Calculated properties

1. magnesium beryllium oxide Mg3BeO4 (P6_3mc, #186): PET-OMAD-S (machine-learned potential) direction-averaged lattice contribution to the thermal conductivity at 300 K 26.82 W m⁻¹ K⁻¹, lattice thermal conductivity perpendicular to the c axis at 300 K 23.90 W m⁻¹ K⁻¹, κ_L,c(300 K) 32.66 W m⁻¹ K⁻¹, average lattice thermal conductivity of the isotopically pure crystal at 300 K 27.70 W m⁻¹ K⁻¹
2. lithium titanium oxide Li2TiO3 (Imm2, #44): r2SCAN direction-averaged lattice contribution to the thermal conductivity at 300 K 10.10 W m⁻¹ K⁻¹, average lattice thermal conductivity of the isotopically pure crystal at 300 K 10.23 W m⁻¹ K⁻¹; vs measured: Li2TiO3 (C2/c): thermal conductivity = 3 W/(m K) (polycrystal, 300 K, laser flash diffusivity and heat capacity)
3. Hg5Se4Te (R3m, #160): PBEsol (remark: doubtful: two programs disagree under PBEsol) direction-averaged lattice contribution to the thermal conductivity at 300 K 0.883 W m⁻¹ K⁻¹, lattice thermal conductivity perpendicular to the c axis at 300 K 0.931 W m⁻¹ K⁻¹, κ_L,c(300 K) 0.787 W m⁻¹ K⁻¹, average lattice thermal conductivity of the isotopically pure crystal at 300 K 0.886 W m⁻¹ K⁻¹; vs measured: HgTe0.2Se0.8 (alloy, zincblende, F-43m): thermal conductivity = 0.74 W/(m K) (polycrystal, 293 K, lattice part)
4. alpha-B (R-3m, #166), +1.5% uniaxial strain along [11-20]: PET-OMAD-S (machine-learned potential) direction-averaged lattice contribution to the thermal conductivity at 300 K 113.7 W m⁻¹ K⁻¹, lattice thermal conductivity perpendicular to the c axis at 300 K 97.25 W m⁻¹ K⁻¹, κ_L,c(300 K) 146.5 W m⁻¹ K⁻¹, average lattice thermal conductivity of the isotopically pure crystal at 300 K 137.3 W m⁻¹ K⁻¹; vs measured: unstrained B (phase not stated): thermal conductivity = 27.7 W/(m K) (300 K), thermal conductivity = 27.6 W/(m K) (300 K); unstrained B (β, R-3m): thermal conductivity = 0.27 W/(cm K) (single crystal, 290 K, averaged over crystal directions)
5. scheelite-type VYO4 (I4_1/a, #88): PET-OMat-S (machine-learned potential) direction-averaged lattice contribution to the thermal conductivity at 300 K 5.427 W m⁻¹ K⁻¹, lattice thermal conductivity perpendicular to the c axis at 300 K 5.902 W m⁻¹ K⁻¹, κ_L,c(300 K) 4.477 W m⁻¹ K⁻¹, average lattice thermal conductivity of the isotopically pure crystal at 300 K 5.430 W m⁻¹ K⁻¹; vs measured: VYO4 (I41/amd): thermal conductivity = 7 W/(m K) (single crystal, along a, undoped, approximate literature average), thermal conductivity = 8.9 W/(m K) (in the basal plane, 295 K, quasi-one-dimensional flash method), thermal conductivity = 9.5 W/(m K) (single crystal, along c, undoped, approximate literature average)
6. tetragonal VLaO4: r2SCAN direction-averaged lattice contribution to the thermal conductivity at 300 K 8.083 W m⁻¹ K⁻¹, lattice thermal conductivity perpendicular to the c axis at 300 K 7.227 W m⁻¹ K⁻¹, κ_L,c(300 K) 9.796 W m⁻¹ K⁻¹, average lattice thermal conductivity of the isotopically pure crystal at 300 K 8.090 W m⁻¹ K⁻¹
7. PbSnSi2O8 (Cmm2, #35): r2SCAN (remark: doubtful: two programs disagree under PBEsol) direction-averaged lattice contribution to the thermal conductivity at 300 K 7.748 W m⁻¹ K⁻¹, average lattice thermal conductivity of the isotopically pure crystal at 300 K 7.800 W m⁻¹ K⁻¹
8. β-GaSe (P63/mmc), started as P63/mmc: PET-OMAD-S+D3(BJ) (machine-learned potential) direction-averaged lattice contribution to the thermal conductivity at 300 K 13.90 W m⁻¹ K⁻¹, lattice thermal conductivity perpendicular to the c axis at 300 K 19.43 W m⁻¹ K⁻¹, κ_L,c(300 K) 2.841 W m⁻¹ K⁻¹, average lattice thermal conductivity of the isotopically pure crystal at 300 K 14.56 W m⁻¹ K⁻¹; vs measured: GaSe (P-6m2): thermal conductivity = 2 W/(m K) (single crystal, along c, 300 K, read from curves of Guseinov & Rasulov 1966); GaSe (phase not stated): thermal conductivity = 9 W/(m K) (in the basal plane)
9. Al2Ga2AsSb3 (P3m1, #156): r2SCAN (remark: doubtful) direction-averaged lattice contribution to the thermal conductivity at 300 K 23.11 W m⁻¹ K⁻¹, κ_L,c(300 K) 21.16 W m⁻¹ K⁻¹, average lattice thermal conductivity of the isotopically pure crystal at 300 K 23.57 W m⁻¹ K⁻¹
10. aluminum antimonide AlSb: r2SCAN direction-averaged lattice contribution to the thermal conductivity at 300 K 62.56 W m⁻¹ K⁻¹, average lattice thermal conductivity of the isotopically pure crystal at 300 K 66.14 W m⁻¹ K⁻¹; vs measured: thermal conductivity = 0.6 W/(cm K), or 60 W/(m K) (298 K, lattice part)
11. C (Fd-3m): r2SCAN direction-averaged lattice contribution to the thermal conductivity at 300 K 2335 W m⁻¹ K⁻¹, average lattice thermal conductivity of the isotopically pure crystal at 300 K 3356 W m⁻¹ K⁻¹; vs measured: thermal conductivity = 2000 W/(m K) (diamond, 293 K)
12. Li2GeO3 (Cmc2_1, #36): r2SCAN direction-averaged lattice contribution to the thermal conductivity at 300 K 12.41 W m⁻¹ K⁻¹, average lattice thermal conductivity of the isotopically pure crystal at 300 K 12.70 W m⁻¹ K⁻¹
13. wurtzite ZnTe (P6_3mc, #186): PBEsol direction-averaged lattice contribution to the thermal conductivity at 300 K 17.31 W m⁻¹ K⁻¹, lattice thermal conductivity perpendicular to the c axis at 300 K 17.18 W m⁻¹ K⁻¹, κ_L,c(300 K) 17.55 W m⁻¹ K⁻¹, average lattice thermal conductivity of the isotopically pure crystal at 300 K 17.95 W m⁻¹ K⁻¹; vs measured: ZnTe (F-43m): thermal conductivity = 0.18 W/(cm K) (300 K, lattice part); ZnTe (cubic, F-43m): thermal conductivity = 0.18 W/(cm K) (300 K)
14. Ga7As6P (I-4m2, #119): PBEsol (remark: doubtful) direction-averaged lattice contribution to the thermal conductivity at 300 K 27.00 W m⁻¹ K⁻¹, lattice thermal conductivity perpendicular to the c axis at 300 K 30.83 W m⁻¹ K⁻¹, average lattice thermal conductivity of the isotopically pure crystal at 300 K 27.44 W m⁻¹ K⁻¹
15. zinc-blende SiGe: PET-OMAD-S (machine-learned potential) direction-averaged lattice contribution to the thermal conductivity at 300 K 103.6 W m⁻¹ K⁻¹, average lattice thermal conductivity of the isotopically pure crystal at 300 K 140.2 W m⁻¹ K⁻¹
16. Cd2HgTe3 (Imm2): PET-OMAD-S (machine-learned potential) direction-averaged lattice contribution to the thermal conductivity at 300 K 1.530 W m⁻¹ K⁻¹, average lattice thermal conductivity of the isotopically pure crystal at 300 K 1.537 W m⁻¹ K⁻¹
17. B4 MgSe: r2SCAN direction-averaged lattice contribution to the thermal conductivity at 300 K 25.41 W m⁻¹ K⁻¹, lattice thermal conductivity perpendicular to the c axis at 300 K 24.13 W m⁻¹ K⁻¹, κ_L,c(300 K) 27.97 W m⁻¹ K⁻¹, average lattice thermal conductivity of the isotopically pure crystal at 300 K 28.14 W m⁻¹ K⁻¹
18. CuAsTe (Pnma, #62): PET-OMat-S (machine-learned potential) (remark: metallic, and in good metals electrons carry most of the heat; the lattice part leaves out scattering by electrons, so may be too high) direction-averaged lattice contribution to the thermal conductivity at 300 K 5.250 W m⁻¹ K⁻¹, average lattice thermal conductivity of the isotopically pure crystal at 300 K 5.317 W m⁻¹ K⁻¹
19. barium zirconium tin oxide Ba2ZrSnO6 (Fm-3m, #225): r2SCAN (remark: doubtful: two programs disagree under PBEsol) direction-averaged lattice contribution to the thermal conductivity at 300 K 8.452 W m⁻¹ K⁻¹, average lattice thermal conductivity of the isotopically pure crystal at 300 K 8.559 W m⁻¹ K⁻¹
20. SrBrCl (F-43m, #216): PBEsol direction-averaged lattice contribution to the thermal conductivity at 300 K 1.105 W m⁻¹ K⁻¹, average lattice thermal conductivity of the isotopically pure crystal at 300 K 1.107 W m⁻¹ K⁻¹
21. Cu2AlGaO4 (P-6m2), 2 + 2 superlattice: PET-MAD-S 1.6 (machine-learned potential) direction-averaged lattice contribution to the thermal conductivity at 300 K 31.41 W m⁻¹ K⁻¹, lattice thermal conductivity perpendicular to the c axis at 300 K 26.02 W m⁻¹ K⁻¹, κ_L,c(300 K) 42.17 W m⁻¹ K⁻¹, average lattice thermal conductivity of the isotopically pure crystal at 300 K 32.00 W m⁻¹ K⁻¹
22. ScAlN2 (P3m1), at 2.5 GPa: PET-OMat-S (machine-learned potential) direction-averaged lattice contribution to the thermal conductivity at 300 K 63.25 W m⁻¹ K⁻¹, lattice thermal conductivity perpendicular to the c axis at 300 K 66.29 W m⁻¹ K⁻¹, κ_L,c(300 K) 57.16 W m⁻¹ K⁻¹, average lattice thermal conductivity of the isotopically pure crystal at 300 K 63.28 W m⁻¹ K⁻¹
23. scheelite-type BaMoO4 (I41/a): r2SCAN direction-averaged lattice contribution to the thermal conductivity at 300 K 2.599 W m⁻¹ K⁻¹, lattice thermal conductivity perpendicular to the c axis at 300 K 2.770 W m⁻¹ K⁻¹, κ_L,c(300 K) 2.256 W m⁻¹ K⁻¹, average lattice thermal conductivity of the isotopically pure crystal at 300 K 2.618 W m⁻¹ K⁻¹
24. CdI2-type HfS2: PET-OMAD-S+D3(BJ) (machine-learned potential) direction-averaged lattice contribution to the thermal conductivity at 300 K 12.27 W m⁻¹ K⁻¹, lattice thermal conductivity perpendicular to the c axis at 300 K 16.49 W m⁻¹ K⁻¹, κ_L,c(300 K) 3.842 W m⁻¹ K⁻¹, average lattice thermal conductivity of the isotopically pure crystal at 300 K 12.39 W m⁻¹ K⁻¹